First-principles data

monoclinic Ba4RhSb in C2/c, monoclinic by r2SCAN → computed E_gap with SO coupling 0.00 eV
monoclinic PdPtIn in C2/m, monoclinic by r2SCAN → computed E_gap with SO coupling 0.00 eV
GaBi in P-1 by HSE06 → computed E_gap with SO coupling 0.00 eV
tetragonal MgAu5As in P4/mmm, tetragonal by HSE06 → computed E_gap with SO coupling 0.00 eV
orthorhombic Li4Sr2PbGe in Pmm2, orthorhombic by HSE06 → computed E_gap with SO coupling 0.00 eV
tetragonal La8Sn5Bi in I-4, tetragonal by r2SCAN → computed E_gap with SO coupling 0.00 eV
monoclinic Pd8Pt2Zn in C2/m, monoclinic by r2SCAN → computed E_gap with SO coupling 0.00 eV
SnNbS2 in P63/mmc by HSE06 → computed E_gap with SO coupling 0.00 eV
monoclinic RbAgHgBr5 in C2/c, monoclinic by r²SCAN+rVV10 → computed E_gap with SO coupling 0.00 eV
tetragonal HfNbIr6 in P4/mmm, tetragonal by r2SCAN → computed E_gap with SO coupling 0.00 eV
monoclinic CeSbOSe2 in P2_1/m, monoclinic by r2SCAN → computed E_gap with SO coupling 0.00 eV [lab value: CeSbOSe2 (P4/nmm): band gap = 0.6 eV (powder, diffuse reflectance)]
rhombohedral Rb4PaNp3Te8 in R-3m, rhombohedral by r²SCAN+rVV10 → computed E_gap with SO coupling 0.00 eV